DFT results

[GGA-PBE] Hf5ZrN6 in P-3m1: lattice constant a = 3.214 Å, lattice constant c = 15.75 Å
[GGA-PBEsol] PtSeTe in P3m1, #156, (11-20)-oriented surface, 7.8 Å thick film: density of states within about 0.2 eV of the Fermi level = 0.687 states/eV per atom
[HSE] H4MnO2Br2 in C2/m, #12: largest spin moment on one atom = 4.595 μB
[RPBE] Sc2VN3 in P-3m1, #164, (10-10)-oriented surface, 7.9 Å thick film: work function = 2.40 eV
[LDA (VWN)] HfZrSi2S2 in Imma, #74: computed band gap = 0.00 eV
[r²SCAN] IGZO in R3m, #160, substitutional mercury impurity at the gallium site, 1-in-4 replacement (remark: doubtful): net spin moment of the cell = 0.983 μB
[optB88-vdW] TiW in Cmmm: density of states within about 0.2 eV of the Fermi level = 1.421 states/eV per atom, mean Fermi velocity = 4.055 10⁵ m/s
[GGA-PBE] rock-salt CdTe in Fm-3m, (110) surface, 10.7 Å film: surface energy = 0.33 J/m²
[r²SCAN] Ga2NAs in R3m, #160, substitutional tin impurity at the nitrogen site, 1-in-7 replacement: substitution energy = 0.43 eV
[GGA-PBE] TiW2 in P-3m1, #164, substitutional zirconium impurity at the titanium site, 1-in-9 replacement (remark: doubtful: it includes the strain energy of another functional's geometry): substitution energy = 0.71 eV
[GGA-PBE] GeSi5C5Sn in P3m1, neutral Si vacancy (site 4 of 5), 36-atom cell: density of states within about 0.4 eV of the Fermi level = 0.220 states/eV per atom
[GGA-PBE] SnSiC2 in P-4m2, #115: lattice constant a = 3.327 Å, lattice constant c = 4.762 Å, density = 5.382 g/cm³, mean distance to the nearest neighbour = 1.996 Å, mean distance from C to its 4 nearest neighbours = 2.051 Å
[MS2] Ba2SeS3 in P1, #1: hole mass (harmonic mean over directions) = 1.336 m_e
[GGA-PBEsol] InGaAlSb3 in Cm, #8, (010)-oriented surface, 19.9 Å thick film: ionization potential = 4.59 eV
[PBE+D3] Na3Cl2I in P-3m1, Se substituting for I, 1 in 4 (remark: doubtful: the moment doesn't fit the electron count, so bands are partly filled on this k-mesh): net spin moment of the cell = 0.780 μB, largest spin moment on one atom = 0.641 μB
[RPBE] LaLuO2Cl2 in Imma, #74: energy of formation = -3.13 eV per atom
[GGA-PBE] GaVC2 in P3m1, #156, (11-20)-oriented surface, 6.7 Å thick film (remark: doubtful: it includes the strain energy of another functional's geometry): surface energy = 1.04 J/m²
[GGA-PBEsol] Ti3Pb, (0001)-oriented film, ~10 Å thick, outermost Pb replaced by In: density of states within about 0.2 eV of the Fermi level = 1.311 states/eV per atom, spin polarisation near the Fermi level = 12.47 %, largest spin moment on one atom = 0.502 μB
[PBE+D3(BJ)] rhombohedral aluminum carbide, (11-20)-oriented surface, 5.0 Å thick film (remark: doubtful: it includes the strain energy of another functional's geometry): surface energy = 2.34 J/m²
[GGA-PBE] Pd2Ni3 in I4/mmm, #139: density of states within about 0.4 eV of the Fermi level = 1.509 states/eV per atom, spin polarisation near the Fermi level = -63.34 %, largest spin moment on one atom = 0.771 μB
[PBE+D3] indium phosphide, (110)-oriented film, film thickness ~8 Å: computed smallest direct gap = 1.330 eV
[GGA-PBEsol] α-boron oxide in P3121, #152, neutral boron self-interstitial, simulation box of 45 atoms: net spin moment of the cell = 1 μB, largest spin moment on one atom = 0.246 μB
[PBE+D3] stishovite (silica), (110)-oriented surface, 11.9 Å thick film: computed smallest direct gap = 3.967 eV [lab value: bulk SiO2 (P42/mnm): optical gap = 8.75 eV (single crystal, 290 K, optical absorption threshold)]
[r2SCAN+rVV10] Sn2SSe3 in Pm, #6: computed band gap = 0.79 eV